| compound | symmetry | case | theory | remark | result | measured |
|---|---|---|---|---|---|---|
| FeCuC5N6O | I4mm | +1.2% biaxial strain in the (001) plane | r2SCAN meta-GGA | - | lowest optical phonon at the zone centre (negative if imaginary) 23.70 cm⁻¹ | - |
| InSb$_{2}$ScSe$_{2}$Te$_{4}$ | Pm, monoclinic | - | rVV10 | - | lowest optical phonon at the zone centre (negative if imaginary) 34.73 cm⁻¹ | - |
| Zn4SSe3 | I-42m | +2% uniaxial strain along [001] | DFT (PBEsol) | - | lowest optical phonon at the zone centre (negative if imaginary) 71.87 cm⁻¹; mean electronic relative permittivity 7.100; long-wavelength refractive index (mean over directions) 2.665 | - |
| MnRh2Ga | Fm-3m | +0.75% uniaxial strain along [001] | MACE-MPA-0 (machine-learned potential) | - | lowest optical phonon at the zone centre (negative if imaginary) 180.6 cm⁻¹ | - |
| Ir$_{2}$Ti$_{3}$W | P4/mmm, tetragonal | - | DFT (PBEsol) | - | lowest optical phonon at the zone centre (negative if imaginary) 89.16 cm⁻¹ | - |
| AlO$_{3}$Sc | P2$_{1}$/m, monoclinic | +1.5% biaxial strain in the (100) plane | DFT (PBEsol) | - | lowest optical phonon at the zone centre (negative if imaginary) 123.2 cm⁻¹; mean electronic relative permittivity 3.578; long-wavelength refractive index (mean over directions) 1.891 | - |
| CuGa$_{2}$Ti$_{2}$Zr | I4/mmm, tetragonal | - | MACE-MPA-0 (machine-learned potential) | - | lowest optical phonon at the zone centre (negative if imaginary) 80.64 cm⁻¹ | - |
| C15 Cr$_{2}$Ta | - | -2% uniaxial strain along [111] | HSE06 hybrid DFT | - | lowest optical phonon at the zone centre (negative if imaginary) 154.9 cm⁻¹ | - |
| anatase (O$_{2}$Ti) | - | +1.6% biaxial strain in the (001) plane | DFT (PBEsol) | - | lowest optical phonon at the zone centre (negative if imaginary) 108.1 cm⁻¹; mean lattice thermal conductivity at 300 K 6.830 W/(m K); lattice thermal conductivity across the c axis at 300 K 8.146 W/(m K); lattice thermal conductivity along the c axis at 300 K 4.198 W/(m K); mean lattice thermal conductivity at 300 K with a single isotope of each element 6.843 W/(m K) | O2Ti (I41/amd): thermal conductivity = 13.9 W/(m K) (film, 345 nm, in the basal plane, 295 K, beam-offset time-domain thermoreflectance), thermal conductivity = 4.3 W/(m K) (film, 345 nm, along c, 295 K, time-domain thermoreflectance); O2Ti (anatase, I41/amd): thermal conductivity = 5.7 W/(m K) (300 nm polycrystalline sputtered film, through-thickness, electrical conductivity below 3 S/m, pulsed light heating thermoreflectance) |
| Ba$_{2}$Sb$_{2}$Sr | P-3m1, trigonal | - | vdW-DF-cx | - | lowest optical phonon at the zone centre (negative if imaginary) 59.57 cm⁻¹ | - |
| SZn | P6$_{3}$mc, hexagonal | +2% biaxial strain in the (0001) plane | DFT (PBEsol) | - | lowest optical phonon at the zone centre (negative if imaginary) 17.85 cm⁻¹; mean electronic relative permittivity 6.113; long-wavelength refractive index (mean over directions) 2.472; birefringence (extraordinary less ordinary index) -0.032 | unstrained SZn (phase not stated): electronic permittivity = 5.13, refractive index = 2.356 (Ag-activated); unstrained SZn (wurtzite, P63mc): size of the birefringence = 0.004 (single crystal, at 1400 nm) |
| CGe$_{3}$Si$_{2}$ | Imm2, orthorhombic | - | HSE06 hybrid DFT | - | lowest optical phonon at the zone centre (negative if imaginary) 105.2 cm⁻¹ | - |
| Ba$_{2}$Sr$_{2}$Zn | P4/mmm, tetragonal | - | PET-OMat-S (machine-learned potential) | - | lowest optical phonon at the zone centre (negative if imaginary) 22.50 cm⁻¹ | - |
| rhombohedral alite (Ca$_{3}$O$_{5}$Si) | - | -1.2% biaxial strain in the (10-10) plane | rigid-ion Morse (force field) | - | lowest optical phonon at the zone centre (negative if imaginary) 32.14 cm⁻¹ | - |
| Hf2GaSb3 | P-4m2 | at 3 GPa | HSE06 hybrid DFT | - | lowest optical phonon at the zone centre (negative if imaginary) 82.57 cm⁻¹ | - |
| GaIn$_{2}$S$_{6}$Sc | Pm, monoclinic | on the lattice of ScGaBi2S6 | DFT (PBEsol) | - | lowest optical phonon at the zone centre (negative if imaginary) 29.59 cm⁻¹; mean electronic relative permittivity 6.458; long-wavelength refractive index (mean over directions) 2.541 | - |
| Cu2Ga3 | P-3m1 | +2.25% uniaxial strain along [0001] | PET-OMAD-S (machine-learned potential) | - | lowest optical phonon at the zone centre (negative if imaginary) 79.21 cm⁻¹ | - |
| Ti4O | Pm-3m | - | DFT (PBEsol) | - | lowest optical phonon at the zone centre (negative if imaginary) 207.4 cm⁻¹ | - |
| Na$_{2}$Rh | Fm-3m, cubic | - | DFT (PBEsol) | - | lowest optical phonon at the zone centre (negative if imaginary) 151.9 cm⁻¹ | - |
| CN$_{4}$Zr$_{2}$ | P-3m1, trigonal | - | DFT (PBEsol) | - | lowest optical phonon at the zone centre (negative if imaginary) 148.2 cm⁻¹; mean electronic relative permittivity 7.051; mean lattice thermal conductivity at 300 K 5.205 W/(m K); lattice thermal conductivity across the c axis at 300 K 5.679 W/(m K); lattice thermal conductivity along the c axis at 300 K 4.256 W/(m K); mean lattice thermal conductivity at 300 K with a single isotope of each element 5.250 W/(m K) | - |
| Ag$_{4}$CoNi | P4/mmm, tetragonal | - | MACE-MPA-0 (machine-learned potential) | - | lowest optical phonon at the zone centre (negative if imaginary) 55.13 cm⁻¹ | - |
| Ag$_{2}$Ga$_{2}$GeO$_{6}$ | C2/m, monoclinic | at 12 GPa | PET-OMAD-S (machine-learned potential) | - | lowest optical phonon at the zone centre (negative if imaginary) 45.02 cm⁻¹ | - |
| TiV3C4 | Pmm2 | - | r2SCAN meta-GGA | - | lowest optical phonon at the zone centre (negative if imaginary) 145.6 cm⁻¹ | - |
| Ag$_{2}$BaSn | R-3m, rhombohedral | - | SevenNet-0 (machine-learned potential) | - | lowest optical phonon at the zone centre (negative if imaginary) 37.77 cm⁻¹ | - |
| NbHfCN | R3m | - | DFT (PBEsol) | - | lowest optical phonon at the zone centre (negative if imaginary) 139.3 cm⁻¹ | - |
| chalcopyrite AgGaS$_{2}$ | - | +1.5% biaxial strain in the (110) plane | PET-OMat-S (machine-learned potential) | - | lowest optical phonon at the zone centre (negative if imaginary) 35.26 cm⁻¹ | - |
| Ga$_{2}$TaTi$_{4}$V | I4/mmm, tetragonal | +1% biaxial strain in the (001) plane | SevenNet-l3i5 (machine-learned potential) | doubtful: it relaxed to a cell whose proportions differ from the given one's by over 8% | lowest optical phonon at the zone centre (negative if imaginary) -33.49 cm⁻¹ | - |
| IrRh | P-6m2 | - | optB88-vdW | - | lowest optical phonon at the zone centre (negative if imaginary) 136.7 cm⁻¹ | - |
| Ir$_{4}$Mg$_{3}$Zr | Im-3m, cubic | - | PET-OMat-S (machine-learned potential) | - | lowest optical phonon at the zone centre (negative if imaginary) 73.07 cm⁻¹ | - |
| Cu2SiS2Te | Imm2 | at 16 GPa | DFT (PBEsol) | - | lowest optical phonon at the zone centre (negative if imaginary) 35.30 cm⁻¹ | - |
| Cl$_{4}$NaOTa | C2, monoclinic | -2.4% biaxial strain in the (100) plane | HSE06+D3(BJ) | - | lowest optical phonon at the zone centre (negative if imaginary) 39.03 cm⁻¹ | - |
| S$_{4}$Sn$_{3}$Te$_{2}$ | P-3m1, trigonal | - | r2SCAN+rVV10 | - | lowest optical phonon at the zone centre (negative if imaginary) 18.92 cm⁻¹ | - |